Co$_5$MnO$_{12}$ in #12 was studied in HSE, where its calculated E$_g$ equals 2.2 eV.
Within HSE, YCu$_3$P$_2$ in #12 is found to have a calculated E$_g$ of 0.0 eV.
Within HSE, ZnInGaS4 in I-4 is found to have a calculated E$_g$ of 3.0 eV.
Rb$_2$Te$_2$O$_7$ in #55 was studied in HSE, where its calculated E$_g$ equals 2.6 eV.
Within r²SCAN, NdIr$_3$B$_2$ in #191 (remark: 4f levels left out) is found to have a calculated E$_g$ of 0.0 eV.
In the lab, Sr3Ti2O5F4 (I4/mmm) shows a band gap of 3.51 eV (powder, 295 K, diffuse reflectance). Within HSE, Sr3Ti2O5F4 in I4/mmm is found to have a calculated E$_g$ of 3.1 eV.
Within HSE, CaBi15Ti12O48 in P1 is found to have a calculated E$_g$ of 0.9 eV.
Within HSE, Ba$_3$GaSb$_3$ in #62 is found to have a calculated E$_g$ of 0.8 eV.